Simulation summary

Task: estimate the PET-MAD-S 1.6 (machine-learned potential) result for YGa₂BN₄ [#156] (remark: without LO-TO splitting).
Answer: highest zone-center phonon frequency 1172 cm⁻¹

Q: What does PET-OMat-S (machine-learned potential) give for the Mo-Fe-Ga compound MoFeGa [#107] (remark: without LO-TO splitting)?
A: The highest zone-center phonon frequency is 256 cm⁻¹.

Task: estimate the r²SCAN result for TiNb₂TaC₄ (titanium niobium tantalum carbide) [#10] (remark: without LO-TO splitting).
Answer: highest zone-center phonon frequency 716 cm⁻¹

Q: What does PET-OMat-S (machine-learned potential) give for Ir5B4 [P63/mmc] (remark: without LO-TO splitting)?
A: The highest zone-center phonon frequency is 550 cm⁻¹.

Q: What does PW91 give for rock-salt CaSe [Fm-3m] (at 0.5 GPa) (remark: without LO-TO splitting)?
A: The highest zone-center phonon frequency is 174 cm⁻¹.
As measured, CaSe (Fm-3m) at ambient pressure has a highest zone-centre phonon of 168 cm⁻¹ (single crystal, infrared reflection).

Task: estimate the MACE-MPA-0 (machine-learned potential) result for Sc₄In₃AlN₈ (scandium indium aluminum nitride) [#6] (remark: without LO-TO splitting).
Answer: highest zone-center phonon frequency 591 cm⁻¹

Task: estimate the PBEsol result for RuB2 [Pmmn] (+0.8% biaxial strain in the (001) plane) (remark: without LO-TO splitting).
Answer: highest zone-center phonon frequency 804 cm⁻¹

Task: estimate the LDA result for Ti₃Pb₂S₂ (titanium lead sulfide) [#166] (remark: without LO-TO splitting).
Answer: highest zone-center phonon frequency 448 cm⁻¹

Task: estimate the PBEsol result for defect chalcopyrite ZnIn₂Te₄ (P = 6 GPa) (remark: without LO-TO splitting).
Answer: highest zone-center phonon frequency 216 cm⁻¹
When ZnIn2Te4 (I-4) at ambient pressure is measured, the highest zone-centre phonon is 171 cm⁻¹ (far-infrared reflectivity).

Task: estimate the MACE-MPA-0 (machine-learned potential) result for In₃GaN₄ (indium gallium nitride) [#8] (remark: without LO-TO splitting).
Answer: highest zone-center phonon frequency 588 cm⁻¹

Task: estimate the LDA result for GeSi₃ [#160] (P = 4 GPa) (remark: without LO-TO splitting).
Answer: highest zone-center phonon frequency 524 cm⁻¹
In the lab, Si0.75Ge0.25 (diamond-type random alloy, Fd-3m) shows a highest zone-centre phonon of 502 cm⁻¹ (film, 300 K, Raman scattering).

Task: estimate the PBE result for InGa₃O₆ (indium gallium oxide) [#146] (under uniaxial strain of -1.2% in the [0001] direction) (remark: without LO-TO splitting).
Answer: highest zone-center phonon frequency 632 cm⁻¹

Q: What does LDA give for GaBNP [#187] ((0001) plane strained biaxially by +1%, remaining dimensions unchanged) (remark: without LO-TO splitting)?
A: The highest zone-center phonon frequency is 951 cm⁻¹.

Task: estimate the SevenNet-0 (machine-learned potential) result for Ca₂TiSnO₆ (calcium titanium tin oxide) [#123] (remark: without LO-TO splitting).
Answer: highest zone-center phonon frequency 786 cm⁻¹

Q: What does PBE+U give for Cu₂O (copper oxide) [#224] (under uniaxial strain of +3% in the [111] direction, other dimensions fixed) (remark: without LO-TO splitting)?
A: The highest zone-center phonon frequency is 564 cm⁻¹.
Experimentally, unstrained Cu2O (cuprite, Pn-3m) has a highest zone-centre phonon of 605 cm⁻¹ (single crystal, infrared reflectance with Kramers-Kronig transformation).

Q: What does PBEsol give for NaCl-type InSb (+1.5% (001) biaxial strain) (remark: without LO-TO splitting)?
A: The highest zone-center phonon frequency is 121 cm⁻¹.
When unstrained InSb (F-43m) is measured, the highest zone-centre phonon is 179.5 cm⁻¹ (300 K, THz-TDS and far-FTIR reflectivity).

Q: What does CHGNet 0.3.0 (machine-learned potential) give for rocksalt AlN ((110) plane strained biaxially by -4.5%, remaining dimensions unchanged) (remark: without LO-TO splitting)?
A: The highest zone-center phonon frequency is 615 cm⁻¹.
Measurements on AlN (F-43m) find a highest zone-centre phonon of 646 cm⁻¹ (film, infrared spectroscopic ellipsometry).

Q: What does r2SCAN+D3(BJ)-ATM give for YSc₄N₅ (yttrium scandium nitride) [#87] (remark: without LO-TO splitting)?
A: The highest zone-center phonon frequency is 583 cm⁻¹.

Q: What does PBE+D3(BJ) give for BiAsSeTe2 [R3m] (remark: without LO-TO splitting)?
A: The highest zone-center phonon frequency is 191 cm⁻¹.

Q: What does PBEsol give for a freestanding sheet of Ta₃NbS₈ (tantalum niobium sulfide) (isotropic in-plane strain of +3%) (remark: without LO-TO splitting)?
A: The highest zone-center phonon frequency is 386 cm⁻¹.

Task: estimate the PBE result for orthorhombic tridymite (SiO₂) [#20] ((001) plane strained biaxially by +2%, remaining dimensions unchanged) (remark: without LO-TO splitting).
Answer: highest zone-center phonon frequency 1215 cm⁻¹
As measured, unstrained SiO2 (rutile (stishovite), P42/mnm) has a highest zone-centre phonon of 967 cm⁻¹ (Raman scattering).

Q: What does MACE-MPA-0 (machine-learned potential) give for rocksalt NbC (fixed NbN cell) (remark: without LO-TO splitting)?
A: The highest zone-center phonon frequency is 474 cm⁻¹.
In the lab, unstrained NbC (Fm-3m) shows a zone-centre TO phonon of 17 THz (zone-centre optical mode, TO and LO not distinguished).

Q: What does PBE give for SnGe4Si [P3m1] (remark: without LO-TO splitting)?
A: The highest zone-center phonon frequency is 365 cm⁻¹.

Q: What does SevenNet-0 (machine-learned potential) give for Li2TaPO6 [R3] (remark: without LO-TO splitting)?
A: The highest zone-center phonon frequency is 938 cm⁻¹.